Computed values

## InI3O9 in P63
PET-OMat-S (machine-learned potential) results
average volume per atom: 17 Å3/atom
experimental value: volume 15.97 Å³/atom (293 K, diffraction)

## PtMoS<sub>4</sub> in P2/m, monoclinic
r2SCAN+rVV10 results
electronic density of states near the Fermi level (within about 0.2 eV): 0.526 states/eV per atom

## CdSn<sub>2</sub>GeO<sub>4</sub> in Cm, monoclinic, at 2 GPa
rev-vdW-DF2 results
cell length a: 4.835 Å
lattice constant b: 4.621 Å
c-axis lattice parameter: 11.10 Å
calculated density: 6.594 g/cm3
mean nearest-neighbour distance: 2.110 Å
average nearest-neighbor distance at the 2-coordinate Cd site: 2.287 Å

## MgCoO2 in Ama2
MACE-MPA-0 (machine-learned potential) results
lowest ω<sub>opt</sub>(Γ) (< 0 if imaginary): 37.88 1/cm

## SnSi<sub>2</sub>CGe<sub>2</sub> in Imm2, orthorhombic
optB86b-vdW results
remark: doubtful: it includes the strain energy of another functional's geometry
heat of formation: 0.4 eV per atom

## spinel V<sub>3</sub>O<sub>4</sub>, +2.4% biaxial strain in the (001) plane, other dimensions held
PBEsol results
mean nearest-neighbour distance: 1.965 Å
longest center-to-vertex distance in the V coordination polyhedron: 2.051 Å

## aluminum antimonide in P4/mmm, tetragonal, on the lattice of SnSb
PBE results
mean nearest-neighbour distance: 2.961 Å
average nearest-neighbor distance at the 6-coordinate Al site: 3.129 Å

## ordered Nb<sub>0.5</sub>Ta<sub>0.5</sub>N in P-6m2, hexagonal, on the lattice of NbVN2
r2SCAN results
electronic density of states near the Fermi level (within about 0.2 eV): 0.074 states/eV per atom

## IrMoO<sub>5</sub> in Amm2, orthorhombic, -2.4% biaxial strain in the (001) plane
PBEsol results
average volume per atom: 12 Å3/atom

## In5PAs3Sb in R3m
r2SCAN results
remark: without LO-TO splitting
maximum zone-center phonon frequency (no LO-TO splitting): 307 1/cm

## SrPbZrHfO<sub>6</sub> in I-4, tetragonal
PBE results
heat of formation: -2.9 eV per atom

## Li4CuAsF3 in P6/mmm, +2.25% uniaxial strain along [0001]
PBEsol results
c-axis lattice parameter: 5.028 Å